Calculated properties

formula & symmetry & case & experimental value & functional & remark & result \\
\hline
MgCa$_2$Te$_3$ & #164 & - & - & PBE0-1/3 & - & computed min. direct gap 4.316 eV \\
NiYAs & #187 & - & - & DFT (LDA) & - & formation energy from the elements -1.15 eV atom⁻¹ \\
PdYP & #194 & - & - & PET-OMat-S (machine-learned potential) & without LO-TO splitting & top zone-centre optical mode 303 cm-1 \\
PdLiRbF$_6$ & #149 & - & - & mBEEF & doubtful & hole effective mass m$_h$* harmonically averaged over directions 7.164 m0 \\
Sn2AsTe & R-3m & - & - & hybrid DFT (HSE06) & doubtful & mean Fermi velocity ⟨v$_F$⟩ 7.990 10⁵ m/s \\
RhCoTa & #12 & - & - & hybrid DFT (HSE06) & - & volume 13.6 Å³/atom \\
AlAuS$_2$ & #15 & (001)-plane biaxial strain: +1.5%, cell clamped out of plane & - & DFT-PBEsol & doubtful & ε$_∞$ (isotropic average) 9.067; directionally averaged long-wavelength refractive index 3.011 \\
ScAg$_2$NaCl$_6$ & #148 & - & - & r2SCAN+D3(BJ)-ATM & doubtful & CBM effective mass 2.52 m0 \\
NiPdF$_6$ & #148 & - & - & DFT-PBEsol & - & formation energy from the elements -1.46 eV atom⁻¹ \\
Sn$_2$Pd$_2$Ba & #12 & - & - & DFT (LDA) & doubtful: it includes the strain energy of another functional's geometry & formation energy from the elements -0.73 eV atom⁻¹ \\
delafossite AgAlO2 & R-3m & - & AgAlO2 (P63/mmc): volume 11.09 Å³/atom (diffraction) & r2SCAN+D4 & - & volume 10.9 Å³/atom \\
ordered Hg$_{0.375}$Cd$_{0.625}$S$_{0.625}$Se$_{0.375}$ & #156 & - & - & DFT (r2SCAN) & doubtful: the gap is so narrow that the bands may be inverted & CBM effective mass 0.05 m0 \\